DFT results

ordered Ga$_{0.8}$Al$_{0.2}$As(010) (Cm, no. 8), 8.2 Å slab
functional: AM05
conduction band minimum below the vacuum level: 3.77 eV

Cd$_{2}$ZnS$_{2}$Se(11$\bar{2}$0) (P3m1, no. 156), 8.3 Å slab
functional: PBE0@PBE
conduction band minimum below the vacuum level: 3.67 eV

beta-gallium oxide(100), 5.9 Å slab
functional: HSE06@PBE
conduction band minimum below the vacuum level: 4.17 eV
experiment: electron affinity = 4 eV (single crystal, (100) face, photoemission spectroscopy)

BiInSe$_{3}$, point defect Ga$_{\mathrm{In}}$ in a sheet, biaxially strained in plane by -0.8%, doped at 1 in 7
functional: HSE06+D3(BJ)-ATM
remark: doubtful
conduction band minimum below the vacuum level: 4.76 eV

SiSn (Pmm2), (100) surface, 6.4 Å film, hydrogen-capped
functional: GGA-PBE
conduction band minimum below the vacuum level: 3.39 eV

ordered CdI$_{1.5}$Cl$_{0.5}$, two-dimensional crystal
functional: PBE+D3
conduction band minimum below the vacuum level: 4.05 eV

rhombohedral lanthanum aluminate(11$\bar{2}$0), 5.4 Å slab
functional: PBE+D3
conduction band minimum below the vacuum level: 1.93 eV

ordered Hf$_{0.5}$Ti$_{0.5}$O$_{2}$(110) (I4$_{1}$md, no. 109), 7.1 Å slab
functional: PBEsol+U
conduction band minimum below the vacuum level: 4.81 eV

SrCd2As2 (P-3m1), (0001) surface, 14.7 Å film
functional: revTPSS
conduction band minimum below the vacuum level: 3.64 eV

In$_{2}$AlSb$_{3}$(11$\bar{2}$0) (P3m1, no. 156), 6.8 Å slab
functional: GGA-PBE
conduction band minimum below the vacuum level: 4.40 eV

tetragonal strontium carbide(110) (I4/mmm, no. 139), 11.6 Å slab
functional: GGA-PBE
conduction band minimum below the vacuum level: 2.89 eV

TiO2 (Pnma), (001) surface, 9.1 Å film
functional: PBE+rVV10L
conduction band minimum below the vacuum level: 4.15 eV
experiment: TiO2 (rutile, P42/mnm): electron affinity = 4 eV (single crystal, vacuum-reduced n-type, derived using Au work function 4.9 eV, Au Schottky barrier height)

In$_{4}$AlAs$_{2}$Sb$_{3}$(010) (Cm, no. 8), 8.9 Å slab
functional: HSE
conduction band minimum below the vacuum level: 3.63 eV

wurtzite indium phosphide(10$\bar{1}$0) (P6$_{3}$mc, no. 186), 14.4 Å slab
functional: HSE
conduction band minimum below the vacuum level: 3.80 eV
experiment: InP (cubic, F-43m): electron affinity = 4.38 eV

SrCaSTe(11$\bar{2}$0) (R3m, no. 160), 4.4 Å slab
functional: GGA-PBE
conduction band minimum below the vacuum level: 2.32 eV

GeTe, (11-20) film, about 8 Å thick
functional: r2SCAN+rVV10
conduction band minimum below the vacuum level: 4.12 eV